First-principles data

With RPBE, we obtain for AlScLa2O6 (No. 127) (remark: doubtful: it includes the strain energy of another functional's geometry) an enthalpy of formation of -3.34 eV atom⁻¹. Calculations on spinel cobalt rhodite (-0.75% (001) biaxial strain) with PET-OMat-S (machine-learned potential) yield an elastic strain energy of 0.741 meV atom⁻¹ and a mean biaxial stress (tension positive) of -1.412 GPa. Calculations on a 2D slab of tungsten disulfide (WS2) with DFT (PBE) yield an average in-plane Young's modulus of the sheet of 138.5 N/m. Calculations on copper aluminum diselenide (CuAlSe2) (No. 38) with DFT (r2SCAN) yield an electronic DOS in a window of about ±0.2 eV centered on the Fermi energy of 0.181 states/eV per atom and a mean Fermi velocity ⟨v_F⟩ of 8.585 10⁵ m/s. With GW (G0W0@PBEsol), we obtain for AlInAsSb (No. 25) (-0.75% (100) biaxial strain) a theoretical minimum vertical band gap of 0.587 eV. Calculations on B2 ZrRu (Pm-3m) (-2.4% biaxial strain in the (001) plane) with DFT (LDA) yield an electronic DOS in a window of about ±0.2 eV centered on the Fermi energy of 0.357 states/eV per atom, a mean Fermi velocity ⟨v_F⟩ of 6.833 10⁵ m/s, an elastic strain energy of 24.68 meV atom⁻¹ and a mean biaxial stress (tension positive) of -10.36 GPa. With DFT (LDA), we obtain for PtMo (No. 187) an electronic DOS in a window of about ±0.2 eV centered on the Fermi energy of 0.752 states/eV per atom and a mean Fermi velocity ⟨v_F⟩ of 5.716 10⁵ m/s. With PET-OMat-S (machine-learned potential), we obtain for SnBi2Se4 (I-4m2) (remark: without LO-TO splitting) a top zone-centre optical mode of 136 cm⁻¹. With PET-OMat-S (machine-learned potential), we obtain for Au2Ag2In (P3m1) a volume per atom of 19.2 Å^3/atom. Calculations on ZnHfO3 (R3c) with DFT (PBEsol) (remark: doubtful) yield an orientationally averaged effective hole mass (harmonic average) of 2.658 m_e. In the lab, unstrained HgCsBr3 (trigonal noncentrosymmetric, P32) shows a band gap of 3.0 eV (powder, UV-vis diffuse reflectance). With DFT (PBEsol), we obtain for HgCsBr3 (No. 221) (-1% axial strain in the [111] direction) a theoretical band gap of 0.00 eV. Experiment gives FeNi3 (Pm-3m) a volume of 11.14 Å³/atom (diffraction). With PET-OMat-S (machine-learned potential), we obtain for awaruite (FeNi3) a volume per atom of 11.0 Å^3/atom. With DFT (LDA), we obtain for a 2D slab of ReMoSe4 a mean nearest-neighbour (NN) spacing of 2.495 angstrom, a thickness between the outermost atoms of 3.579 angstrom, a unit-cell parameter a of 3.174 angstrom, a cell parameter along the b axis of 5.639 angstrom and a mean bond length between the Se site and its 3 nearest neighbours of 2.515 angstrom. With CHGNet 0.3.0 (machine-learned potential), we obtain for NiTiSi2 (No. 31) (-0.8% (001) biaxial strain) (remark: doubtful: it relaxed to a cell whose proportions differ from the given one's by over 8%) a volume per atom of 13.2 Å^3/atom. With DFT (PBE), we obtain for Fe3Ru3La2Si4 (No. 10) (-1% axial strain in the [010] direction) an electronic DOS in a window of about ±0.4 eV centered on the Fermi energy of 0.841 states/eV per atom, a spin polarization around the Fermi energy of -44.21 %, a highest spin magnetic moment among all atomic sites of 1.556 μB and a σ (uniaxial, tension positive) of -1.260 GPa. Calculations on Sn3BaO4 (No. 8) with HSE06@PBE yield a theoretical band gap of 1.42 eV. Calculations on Ga4TeSe3 (P3m1) (+1% uniaxial strain along [0001]) with SevenNet-0+D3(BJ) (machine-learned potential) (remark: without LO-TO splitting) yield a top zone-centre optical mode of 282 cm⁻¹. Calculations on Li2InSn (Fm-3m) (at 6 GPa) with DFT (PBEsol) yield a unit-cell parameter a of 6.471 angstrom, a mass density of 6.066 g/cm³, a mean nearest-neighbour (NN) spacing of 2.802 angstrom, a shortest Li–neighbor distance in the first coordination shell of 2.802 angstrom, a longest center-to-vertex distance in the Li coordination polyhedron of 2.802 angstrom and a ΔV/V_0 of -11.07 %. Calculations on a sheet of NaGaI4 with DFT (PBE) yield an ionization potential of 6.15 eV. With PET-OMat-S (machine-learned potential), we obtain for ZrIn2PbO6 (No. 155) a volume per atom of 14.1 Å^3/atom. Calculations on AlGa2As3 (No. 9) with PET-OMAD-S (machine-learned potential) yield a Hill-averaged shear modulus G_H of 36.74 GPa, a polycrystalline Young's modulus (Hill) of 92.69 GPa, a highest Gamma-point phonon wavenumber of the calculated cell of 342.7 cm⁻¹ and a total energy with respect to the Imm2-ordered phase of -0.039 meV atom⁻¹. Calculations on V2InC (P63/mmc) (-1.5% biaxial strain in the (0001) plane) with SevenNet-l3i5 (machine-learned potential) yield a volume per atom of 13.3 Å^3/atom. When unstrained HfTiO4 (Pbcn) is measured, the density is 7.21 g/cm³. With DFT (PBE), we obtain for hafnium titanate (HfTiO4) (No. 113) (-0.5% axial strain in the [100] direction) a c lattice constant of 6.205 angstrom, a mass density of 6.887 g/cm³, a mean nearest-neighbour (NN) spacing of 1.986 angstrom, a shortest O–neighbor distance in the first coordination shell of 1.950 angstrom, a longest center-to-vertex distance in the O coordination polyhedron of 2.092 angstrom and a mean ε_trans of 0.177 %. Calculations on MnBaAsCl (No. 8) with vdW-DF-C09 yield a conduction-band effective mass of 0.95 m_e. Calculations on Zn4Te3Se (No. 221) with DFT (PBEsol) yield a mass density of 6.924 g/cm³, a mean nearest-neighbour (NN) spacing of 2.789 angstrom, a unit-cell parameter a of 5.577 angstrom and a mean bond length between the Zn site and its 6 nearest neighbours of 2.789 angstrom. In the lab, TiAl2 (Cmmm) shows a volume of 16.09 Å³/atom (diffraction). Calculations on TiAl2 (Cmmm) with DFT (r2SCAN) yield a volume per atom of 15.7 Å^3/atom. With WC, we obtain for Ti2ZrSr3O9 (No. 164) an orientationally averaged effective hole mass (harmonic average) of 1.155 m_e, a Hill-averaged shear modulus G_H of 109.6 GPa, a polycrystalline Young's modulus (Hill) of 272.7 GPa, a C11 of 321.1 GPa and a C12 of 105.1 GPa. With PBEsol+U, we obtain for CuLiS (No. 216) (12 GPa) a lowest Γ-point phonon frequency excluding acoustic modes (imaginary reported as negative) of 245.1 cm⁻¹ and a mean clamped-ion dielectric constant of 6.464. With DFT (r2SCAN), we obtain for a 2D slab of W2NbS5Se (+3% uniaxial strain along the shortest lattice vector) an electronic DOS in a window of about ±0.2 eV centered on the Fermi energy of 0.296 states/eV per atom. Calculations on Ga3V3N8 (P-6) (-2% biaxial strain in the (0001) plane) with DFT (PBEsol) yield a volume per atom of 12.5 Å^3/atom. Calculations on Ta2Zn4O9 (No. 165) with HSE06@PBE yield a theoretical minimum vertical band gap of 5.141 eV. Calculations on aluminum tantalate (AlTaO4) (No. 36) (-3% axial strain in the [001] direction) with DFT (PBE) yield a theoretical minimum vertical band gap of 3.149 eV.